Simulation summary

According to HSE06, alpha-GeSe (space group Pnma) has a computed band gap of 1.10 eV. As measured, it has a band gap of 1.13 eV (single crystal, room-temperature absorption).
At the HSE06 level, rhombohedral sodium indium sulfide (NaInS2) (space group R-3m) shows a computed least direct gap of 3.04 eV and a computed band gap with spin-orbit coupling of 2.81 eV. Measurements on NaInS2 (R-3m) find a band gap of 2.3 eV.